DFT results

Calculations on rhombohedral SrSc₂Ni₉ (R3̄m) with DFT-r2SCAN yield a d ln μ/d ln V of the magnetic moment μ of 1.94 and a bulk modulus of 143 GPa.
Calculations on monoclinic CuOF₂ (C2/m) with r2SCAN+rVV10 yield a d ln μ/d ln V of the magnetic moment μ of 0.08 and a bulk modulus of 19.7 GPa.
Calculations on tetragonal Ti₂V₂Co (I4/mmm) with DFT-r2SCAN yield a d ln μ/d ln V of the magnetic moment μ of 2.66 and a bulk modulus of 158 GPa.
With DFT-r2SCAN, we obtain for rhombohedral Y₃Co₇Ga₂ (R3̄m) a d ln μ/d ln V of the magnetic moment μ of 1.20 and a bulk modulus of 119 GPa.
In the lab, V2O3 (R-3c) shows a bulk modulus of 175 GPa (powder, X-ray diffraction under hydrostatic compression). Calculations on triclinic vanadium sesquioxide (P1) with r2SCAN+U yield a d ln μ/d ln V of the magnetic moment μ of 0.26 and a bulk modulus of 151 GPa.
Calculations on La3PdO6 (R-3) with DFT-r2SCAN yield a d ln μ/d ln V of the magnetic moment μ of 0.05 and a bulk modulus of 132 GPa.
Calculations on orthorhombic ScHf₂Co₄Si₄ (Immm) with DFT-r2SCAN yield a d ln μ/d ln V of the magnetic moment μ of 4.78 and a bulk modulus of 176 GPa.
With DFT-r2SCAN, we obtain for orthorhombic TiNbCr (Imma) a d ln μ/d ln V of the magnetic moment μ of 4.02 and a bulk modulus of 116 GPa.
Calculations on tetragonal Ba₁₂SrCa₃ (P4/mmm) with DFT-r2SCAN yield a d ln μ/d ln V of the magnetic moment μ of 0.32 and a bulk modulus of 9.9 GPa.
With DFT-r2SCAN, we obtain for Ca2Ir2Zn (Immm) a d ln μ/d ln V of the magnetic moment μ of 2.59 and a bulk modulus of 90.5 GPa.
Calculations on tetragonal ScMnRu₂C (P4/mmm) with DFT-r2SCAN yield a d ln μ/d ln V of the magnetic moment μ of 1.03 and a bulk modulus of 205 GPa.
Calculations on monoclinic La₄Co₃C₅ (C2/m) with DFT-r2SCAN yield a d ln μ/d ln V of the magnetic moment μ of 2.83 and a bulk modulus of 88.6 GPa.